- Ni-Fe compound NiFe (R-3m, #166): PBE volume 11.3 Å³/atom [expt.: NiFe (P4/mmm): volume = 11.49 Å³/atom (diffraction)]
- Pd-Li compound Pd3Li (Pm-3m, #221): PBE volume 14.6 Å³/atom
- Ag-Zr compound AgZr2 (I4/mmm, #139): PBE volume 21.5 Å³/atom [expt.: volume = 21.08 Å³/atom (diffraction)]
- ZnLiPTeSe3 (P1, #1): PET-OMAD-S (machine-learned potential) volume 25.7 Å³/atom
- MnPdSi (manganese palladium silicide) (P-62m, #189): MACE-MPA-0 (machine-learned potential) volume 14.0 Å³/atom
- HfTiSi4 (hafnium titanium silicide) (Amm2, #38): PBEsol volume 14.9 Å³/atom
- Pb2ZrSnO6 (lead zirconium tin oxide) (Pmm2, #25): PBE volume 14.6 Å³/atom
- D019 Co3Mo: PET-OMat-S (machine-learned potential) volume 11.4 Å³/atom [expt.: volume = 11.69 Å³/atom (diffraction)]
- WTiC2 (tungsten titanium carbide) (P-6m2, #187): PBEsol volume 11.8 Å³/atom
- SnGe3F8 (C2, #5): PET-MAD-S 1.6 (machine-learned potential) volume 16.7 Å³/atom
- Zr-Co-Bi compound ZrCoBi (F-43m, #216): PBEsol volume 19.3 Å³/atom
- wurtzite magnesium telluride (P63mc, #186): PBE volume 34.5 Å³/atom [expt.: volume = 33.00 Å³/atom (diffraction)]